DFT results

At the r²SCAN level, KCuCoS2 (I-4m2) shows a max. atomic moment of 2.16 μ_B, a magnetization of 0.00 T and an energy of the lowest non-ferromagnetic order relative to the ferromagnetic state of -197 meV per magnetic atom.

At the r²SCAN level, Na2PdP (P63/mmc) shows a magnetization M of 0.00 μB/atom.

At the r²SCAN level, V2MnFe (Fm-3m) shows a max. atomic moment of 2.89 μ_B, a magnetization of 0.22 T and an absolute DOS spin polarization at E_F of 53 %.

According to r²SCAN, Be7B2Se10 (C2) has a volumetric mass density of 4.44 g cm⁻³, an energy relative to the most stable decomposition products of 43 meV/atom and an energy of cohesion of 4.09 eV/atom.

According to r2SCAN+D4, SiH2F2 (P21/c) has a magnitude of the lattice energy of 32.6 kJ mol⁻¹ and a lattice energy without dispersion correction of 19.0 kJ mol⁻¹.

At the RPBE level, La3Au3Sb4 (I-43d) (compare: elements) shows a V_0 (RPBE) of 27.58 Å^3/atom and a ΔE_f (RPBE) of -0.946 eV/atom.

At the HSE06 level, RuP3 (P-1) shows a theoretical energy band gap of 1.48 eV.

At the PBE level, K2Cu3InS4 (P42/mcm) shows a mean atomic volume of 21.4 Å^3/atom.

According to r2SCAN+rVV10, elpasolite Rb2NaAlF6 has a volumetric mass density of 4.02 g cm⁻³, an energy relative to the most stable decomposition products of -53 meV/atom and an energy of cohesion of 4.70 eV/atom.

According to r2SCAN+rVV10, Ta2NbB3S2 (P3m1) has a volumetric mass density of 8.43 g cm⁻³ and an energy of cohesion of 7.03 eV/atom.

At the r²SCAN level, Th2CoNi (Amm2) shows a volumetric mass density of 11.46 g cm⁻³, an energy relative to the most stable decomposition products of 2 meV/atom, an energy of cohesion of 5.59 eV/atom and a density of states at the Fermi energy of 0.68 per eV per atom.

At the r²SCAN level, Er2SnSb2 (P4/nmm) shows a relative mass taken up as O2 in the first step of 4.6 %.

According to G₀W₀@r2SCAN, M'-LuTaO4 (P2/c) has a smallest direct energy gap from single-shot GW with r²SCAN orbitals and eigenvalues of 6.71 eV and a r2SCAN-based G0W0 direct–fundamental gap difference of 0.35 eV.

At the r²SCAN level, chalcopyrite MgSiN2 shows a theoretical minimum direct band gap of 4.28 eV. Measurements on MgSiN2 (Pna21) find a smallest direct gap of 6.35 eV (film, optical transmittance).

At the r²SCAN level, infinite-layer SrCuO2 shows a theoretical minimum direct band gap of 0.89 eV. Experiment gives SrCuO2 (Cmcm) a band gap of 1.42 eV (single crystal, 300 K, polarized absorption).

According to a Pourbaix diagram (r2SCAN+rVV10, with tabulated energies of ions and oxides), Bi2O2Te (I4/mmm) has a maximum fraction of atoms other than O and H dissolved or released as gas at pH 7 between −0.7 and 0.7 V of 33 %, a volume ratio of oxygen-containing solid products to the parent phase at its least stable potential between −0.7 and 0.7 V at pH 7 of 0.0 and a maximum aqueous decomposition free energy ΔG_pbx between −0.7 and 0.7 V at pH 7 of 1.01 eV/atom.

According to PBE, HoIr2 (Fd-3m) has a mean atomic volume of 18.0 Å^3/atom. In the lab, HoIr2 (Fd-3m) shows a volume of 17.51 Å³/atom (diffraction).

According to PBEsol, SrRu2P2 (I4/mmm) has a mean atomic volume of 17.8 Å^3/atom.

At the HSE06 level, NaLaYb2O4 (I4/mmm) shows a theoretical energy band gap of 1.19 eV.

According to r²SCAN, YBeAl (P63/mmc) has a volumetric mass density of 3.62 g cm⁻³, an energy relative to the most stable decomposition products of 90 meV/atom, an energy of cohesion of 4.13 eV/atom and a density of states at the Fermi energy of 0.57 per eV per atom.

At the r2SCAN+rVV10 level, LiSrAs (P63/mmc) shows a mean atomic volume of 23.5 Å^3/atom. As measured, LiSrAs (Pnma) has a volume of 23.13 Å³/atom (295 K, diffraction).

According to PBE, KMnCrF6 (F-43m) has a max. atomic moment of 4.11 μ_B, a magnetization of 0.70 T and an energy of the lowest non-ferromagnetic order relative to the ferromagnetic state of 14 meV per magnetic atom.

According to r²SCAN, Cs2NiO2 (R-3m) has a mean atomic volume of 32.1 Å^3/atom.

According to PBE, ordered Cs0.5K0.5I0.5Br0.5 (P3m1) has a formation enthalpy of -1.59 eV/atom.

According to r2SCAN+U, FeAlMoO4 (Imma) has a max. atomic moment of 3.36 μ_B, a magnetization of 0.00 T and an energy of the lowest non-ferromagnetic order relative to the ferromagnetic state of -112 meV per magnetic atom.

At the LDA level, NaBF4 (Pmn21) shows a theoretical minimum direct band gap of 8.36 eV.

According to HSE06, MgCd2As2 (P-3m1) has a magnetization M of 0.00 μB/atom.

According to r2SCAN+rVV10, LuWN3 (Pmn21) (without spin polarization) has a mean atomic volume of 11.6 Å^3/atom.

At the PBE level, shandite-type Ni3In2Se2 shows a volumetric mass density of 7.57 g cm⁻³, an energy relative to the most stable decomposition products of -15 meV/atom, an energy of cohesion of 3.76 eV/atom and a density of states at the Fermi energy of 0.62 per eV per atom.

According to r²SCAN, RaRhO3 (P63/mmc) has a volumetric mass density of 8.32 g cm⁻³, an energy of cohesion of 4.90 eV/atom and a density of states at the Fermi energy of 0.44 per eV per atom.

According to DD-r2SCANH with spin-orbit coupling, Rb2NaTlF6 (Fm-3m) has a theoretical energy band gap of 9.14 eV.

At the r²SCAN level, Na2Ag2SnTe4 (C2/m) shows a formation enthalpy of -0.48 eV/atom.